Simulation summary

With DFT-LDA, we obtain for monoclinic TaZrSe4 (space group C2/c) an electronic DOS in a window of about ±0.4 eV centered on the Fermi energy of 0.418 states/eV per atom.
Calculations on hexagonal Mn3Sn (space group P63/mmc) with GGA-PBE yield an electronic DOS in a window of about ±0.4 eV centered on the Fermi energy of 1.032 states/eV per atom, a spin polarisation of the electronic states near the Fermi level of 23.52 % and a largest local magnetic moment (spin contribution) of 1.669 μ_B. As measured, Mn3Sn (P63/mmc) has an ordered moment of 3 μB (for Mn, by neutron diffraction).
Calculations on the point defect W_V in hexagonal Be2TaVB2 (space group P-6m2) (1-in-4 replacement) with GGA-PBEsol yield an electronic DOS in a window of about ±0.4 eV centered on the Fermi energy of 0.177 states/eV per atom.
With GGA-PBE, we obtain for o-ZrRuP an electronic DOS in a window of about ±0.4 eV centered on the Fermi energy of 0.553 states/eV per atom.